Calculated properties

With DFT-PBE, we obtain for AsAl3B2N6 (#156) a mass density of 3.756 g cm⁻³, an average nearest-neighbor distance ⟨dNN⟩ of 1.742 Å, an a of 2.928 Å, a c lattice constant of 15.58 Å and a mean distance d_avg of the 4 nearest atoms from the As site of 2.196 Å.
With DFT-PBEsol, we obtain for PdNiSi2 (Pmn21) (+1% uniaxial strain along [001]) (remark: doubtful) a density of states within about 0.2 eV of the Fermi energy of 0.250 states/eV per atom.
With DFT-PBE, we obtain for Au (uniaxially strained by -0.8% along [001]) an average volume per atom of 18.2 Å3/atom. Experimentally, unstrained Au (Fm-3m) has a volume of 16.88 Å³/atom (293 K, diffraction).
Calculations on CoMg3O4 (#6) with rigid-ion Morse (force field) yield an average volume per atom of 12.0 Å3/atom.
Calculations on Zr2CN (#12) (uniaxially strained by -1.6% along [010]) with revPBE yield a density of states within about 0.4 eV of the Fermi energy of 0.280 states/eV per atom.
Calculations on CsCl-type SiRu (#221) (biaxial ε∥ = +1.6%, (001) plane) with AM05 yield a lowest ω_opt(Γ) (< 0 if imaginary) of 225.2 cm-1.
Calculations on Zr2CO (#227) with DFT (LDA) yield a density of states within about 0.4 eV of the Fermi energy of 0.276 states/eV per atom and a ΔE relative to the R-3m configuration of -2.714 meV/atom.
With WC, we obtain for NaCuS (#129) (biaxial ε∥ = +3%, (001) plane) (remark: doubtful: the gap is so narrow that the bands may be inverted) a direction-averaged hole mass mh (harmonic mean) of 0.261 m0.
With PBEsol+SOC, we obtain for Ge5Sn7 (#156) a computed bandgap of 0.00 eV.
Calculations on ilmenite-type MgSnO3 (#148) with DFT (LDA) yield a bulk elastic modulus of 164 GPa.
Calculations on Ni2GaO4 (Fd-3m) with DFT-r2SCAN yield a largest single-site spin moment (m_max) of 1.380 μB.
With DFT-HSE06, we obtain for ZnTe ((111)-plane biaxial strain: +2%, cell clamped out of plane) a computed bandgap of 1.55 eV. Measurements on unstrained ZnTe (F-43m) find a band gap of 2.26 eV.
Calculations on a sheet of MoSe2 with PBE0@PBE yield an ionisation energy of 5.86 eV.
Calculations on 27R-SiC (#160) (biaxial ε∥ = +1%, (0001) plane) with DFT-r2SCAN yield a computed lowest direct band-gap energy E_dir of 3.606 eV. When unstrained SiC (3C, F-43m) is measured, the smallest direct gap is 6.0 eV (298 K).
With revPBE, we obtain for Ca4CSI2 (#12) a computed lowest direct band-gap energy E_dir of 0.976 eV.
With GFN1-xTB (tight binding), we obtain for W3MoS8 (#25) an average volume per atom of 17.2 Å3/atom.
With DFT-PBEsol, we obtain for CaNb2O6 (#146) an enthalpy of formation of -2.87 eV/atom. As measured, CaNb2O6 (Pbcn) has a formation enthalpy of -2664 kJ/mol (powder, 298.15 K).
Calculations on MgBe2P2 (#164) with revPBE yield a lowest ω_opt(Γ) (< 0 if imaginary) of 159.2 cm-1.
With PET-OMat-S (machine-learned potential), we obtain for LiGd2ZnIn2 (P-6m2) an average volume per atom of 23.9 Å3/atom.
Calculations on BeAl (#187) (external pressure of 12 GPa) with DFT-PBEsol yield a density of states within about 0.2 eV of the Fermi energy of 0.380 states/eV per atom and an average band velocity magnitude at EF of 11.46 10⁵ m/s.
With GW (G0W0 from PBE), we obtain for wurtzite CdTe (P63mc) a computed bandgap of 1.26 eV. When CdTe (P63mc) is measured, the band gap is 1.47 eV (film, UV-Vis absorption).
With DFT-PBE, we obtain for Zn5Se2Te3 (#8) an enthalpy of formation of -0.55 eV/atom.
With DFT-PBEsol, we obtain for Cr3MoAs4 (#10) a total magnetic moment per atom of 0.89 μ_B/atom.
With PW91, we obtain for BaNCTeCl (P21/m) (+1.2% biaxial strain in the (100) plane) a computed lowest direct band-gap energy E_dir of 2.857 eV.